DFT results

[SevenNet-0 (machine-learned potential)] Pt3Si2Sr (space group P6/mmm, #191) (remark: without LO-TO splitting): ω_max(Γ) = 309 1/cm
[DFT-LDA] Au3Se4V (space group P-43m, #215) (remark: without LO-TO splitting): ω_max(Γ) = 283 1/cm
[r²SCAN] As2Ca2Mn3O2 (space group I-4m2, #119) (remark: without LO-TO splitting): ω_max(Γ) = 544 1/cm
[GGA-PBEsol] MgHf2Au3 (space group P4/mmm), at 10 GPa (remark: without LO-TO splitting): ω_max(Γ) = 284 1/cm
[DFT-LDA] TlScF6 (space group R-3), at 10 GPa (remark: without LO-TO splitting): ω_max(Γ) = 599 1/cm
[GGA-PBEsol] Pt2CoAl3 (space group P4/mmm) (remark: without LO-TO splitting): ω_max(Γ) = 353 1/cm
[GGA-PBEsol] GaSiZr4 (space group I422, #97) (remark: without LO-TO splitting): ω_max(Γ) = 315 1/cm
[PET-OMAD-S (machine-learned potential)] C3Mo3Ta2V (space group P3m1, #156) (remark: without LO-TO splitting): ω_max(Γ) = 669 1/cm
[GGA-PBEsol] rhombohedral β-CCuNS, +2% uniaxial strain along [11-20] (remark: without LO-TO splitting): ω_max(Γ) = 2161 1/cm [experiment: unstrained CCuNS (3-layer polytype, R3m): highest zone-centre phonon = 2173 cm⁻¹ (powder, Raman)]
[PET-OMAD-S (machine-learned potential)] zincblende magnesium selenide (space group F-43m, #216), at 1.5 GPa (remark: without LO-TO splitting): ω_max(Γ) = 280 1/cm
[N12] Al3AsGaSb3 (space group Amm2, #38), at 2 GPa (remark: without LO-TO splitting): ω_max(Γ) = 364 1/cm
[GGA-PBEsol] BaCaNi (space group P2_1/m, #11) (remark: without LO-TO splitting): ω_max(Γ) = 181 1/cm